According to r2SCAN, Na2HgPb [Cmcm] has a volume of 28.8 Å³/atom.
At the r2SCAN level, Nb$_5$W$_4$Al [P4/mmm, #123] shows a volume of 16.8 Å³/atom.
According to r2SCAN+rVV10, CsLi$_2$I$_2$Cl [Cmcm, #63] has a volume of 33.7 Å³/atom.
According to r2SCAN, MgPtZn [Cmcm] has a volume of 16.6 Å³/atom.
At the r2SCAN level, KTl$_2$F$_3$ [Immm, #71] shows a volume of 20.6 Å³/atom.
At the r2SCAN level, HfNi4Ru [F-43m] shows a volume of 12.5 Å³/atom.
At the r2SCAN level, Sc2O(TeO3)2 [C2/c] shows a volume of 15.2 Å³/atom.
According to r2SCAN, LaSc$_2$Ga$_6$ [P6/mmm, #191] has a volume of 20.5 Å³/atom.
At the r2SCAN level, Ti$_8$Sn$_4$ON$_3$ [P$\bar{3}$m1, #164] shows a volume of 14.5 Å³/atom.
At the r2SCAN level, LaRhSi$_2$ [Cmcm, #63] shows a volume of 19.3 Å³/atom.
At the r2SCAN level, Ti$_2$Nb$_3$Zn$_3$ [Pmmm, #47] shows a volume of 16.1 Å³/atom.
At the r2SCAN level, Rh$_4$B$_3$ [R$\bar{3}$m, #166] shows a volume of 10.9 Å³/atom.
At the r2SCAN+rVV10 level, Fr$_6$H$_5$F [C2/m, #12] shows a volume of 31.8 Å³/atom.
At the r2SCAN+rVV10 level, AgSn2GeAs4 [I-42m] shows a volume of 26.9 Å³/atom.
At the r2SCAN+rVV10 level, CH$_6$ClN$_2$NaO$_2$ [Pmn2$_1$, #31] shows a volume of 10.7 Å³/atom. Experiment gives it a volume of 11.08 Å³/atom (117 K, diffraction).
According to r2SCAN, ThAm$_2$O$_6$ [P$\bar{3}$m1, #164] has a volume of 13.6 Å³/atom.